compound; symmetry; system; theory; remark; result; expt.
Sc4InAl; P-6m2; (11-20) surface, 4.9 Å film; r2SCAN; -; electronic density of states near the Fermi level (within about 0.2 eV) 1.748 states/eV per atom; -
MgVO₂; I4₁/amd, tetragonal; Na substituting for Mg (Na_{Mg}), 1-in-8 replacement; BLYP; -; theoretical highest occupied to lowest unoccupied eigenvalue gap 0.000 eV; -
CsSbF₄; C2, monoclinic; Cl substituting for F (ClF) (1-fold site), 1-in-16 replacement; WC; doubtful: it includes the strain energy of another functional's geometry; energy of substitution 1.86 eV; -
VPt₆Pd; P4/mmm, tetragonal; neutral Pt vacancy defect (Va_{Pt}) (next to 8 Pt and 4 V), 32 atoms/cell; HSE06; -; electronic density of states near the Fermi level (within about 0.4 eV) 0.653 states/eV per atom; -
Al₂B₃P₄As; R3m, rhombohedral; (112̄0) surface, d_slab = 3.5 Å; PBEsol; -; surface energy 0.70 J/m²; -
K₂PdF₄; C2/m, monoclinic; (110) surface, d_slab = 15.0 Å; r2SCAN; -; conduction band minimum below the vacuum level 2.57 eV; -
Sr₂UCu₂S₅; C2/m, monoclinic; -; HSE06; doubtful: it includes the strain energy of another functional's geometry; heat of formation -1.67 eV per atom; -
Ta₂WMo₃N₄; P4mm, tetragonal; (110) surface, d_slab = 8.5 Å; HSEsol; doubtful: it includes the strain energy of another functional's geometry; surface energy 2.55 J/m²; -
BaZnCl₄; Pbcn, orthorhombic; (001) surface, d_slab = 6.8 Å; vdW-DF2; -; conduction band minimum below the vacuum level 3.65 eV; -
Sr₄Pb₄S₄TeSe₃; R3m, rhombohedral; -; HSE06; -; heat of formation -1.37 eV per atom; -
Ir₃Se₂Te₄; C2/m, monoclinic; (110) surface, d_slab = 7.7 Å; BLYP; doubtful: it includes the strain energy of another functional's geometry; surface energy 0.79 J/m²; -
FeCoPtNi; I4̄m2, tetragonal; -; HSE06; doubtful: the cells may be in different spin or electronic states, so their differences needn't come from the stated change; magnetization M 1.59 μ_B/atom; Fe0.25Co0.25Ni0.25Pt0.25 (alloy, Fm-3m): saturation moment per atom = 1.456 μB (50 K, isothermal magnetization curve)
CsBi₂F₇; Cmmm, orthorhombic; (100) surface, d_slab = 3.6 Å; HSE06; -; theoretical minimum direct energy gap 5.224 eV; -
Cd₄Zn₄S₇Se; P3m1, trigonal; Ga substituting for Zn (GaZn) (site 3 of 4), 1-in-12 replacement; r2SCAN; -; energy of substitution 1.57 eV; -
MgFe2P2O8; P1; neutral O vacancy (site 7 of 8), 26-atom cell; TASK; -; theoretical highest occupied to lowest unoccupied eigenvalue gap 0.211 eV; -
CaGdLi2Pb2; C2/m; -; PBEsol; -; volume per atom 24.6 Å³ per atom; -
YInAl2N4; I-4; neutral N vacancy, 40-atom cell, from the pure elements; MACE-MPA-0 (machine-learned potential); -; energy of formation 2.86 eV; -
In₂Ga₂STe₅; Cm, monoclinic; -; PET-OMat-S (machine-learned potential); -; "Hill shear modulus 12.68 GPa; modulus of elasticity (Hill average) 30.95 GPa; polycrystalline Poisson's ratio ν (Hill average) 0.220; polycrystalline P-wave velocity 2.642 km s⁻¹; v_t (polycrystal) 1.582 km s⁻¹; Debye temperature from elastic constants 160.8 K"; -
NiBi₂; Pa3̄, cubic; (110) surface, d_slab = 4.6 Å; PBEsol; doubtful: the average over energy may be far from the value at the Fermi level itself, and can even change the other way; electronic density of states near the Fermi level (within about 0.4 eV) 0.565 states/eV per atom; -
Sr2Rh3Pt; R-3m; neutral Rh-on-Pt antisite, 24-atom cell; r2SCAN; -; electronic density of states near the Fermi level (within about 0.4 eV) 0.910 states/eV per atom; -
ScBiO₃; R3̄, rhombohedral; neutral Bi vacancy defect (VBi), relative to the pure elements, supercell of 30 atoms; r2SCAN; -; energy of formation 4.19 eV; -
Ag₁₂In₃Au; Fmm2, orthorhombic; -; PBEsol; -; heat of formation -0.07 eV per atom; -
Sr₃BSbO₃; P6₃/mmc, hexagonal; Sn substituting for Sb (SnSb), 1-in-6 replacement; r2SCAN+D3(BJ); -; "net spin magnetic moment per cell 1 Bohr magnetons; maximum atom-resolved spin moment 0.452 Bohr magnetons"; -
Na₁₆Ba₆N; Im3̄m, cubic; neutral Ba antisite on the Na site (BaNa) (8-fold site), relative to the pure elements, supercell of 46 atoms; MACE-MPA-0 (machine-learned potential); -; energy of formation 0.34 eV; -